Benchmark for BaCoOS (Cmcm)

Band gap. Calculations give 3.12 eV with DFT-HSE06, 0.00 eV with WC, 1.30 eV with DFT-r2SCAN, 0.00 eV with DFT-PBE, 0.00 eV with DFT-PBEsol, 2.55 eV with PBEsol+U+V (U and V by linear response), 1.16 eV with PBEsol+U, 0.00 eV with DFT (LDA), 0.00 eV with RPBE and 1.26 eV with r2SCAN+rVV10. In the lab it is 1.3 eV (single crystal, 295 K, optical conductivity from reflectance).

Néel temperature. Calculations give 183 K with DFT-r2SCAN. Experiment gives 222 K (from specific heat and magnetic susceptibility).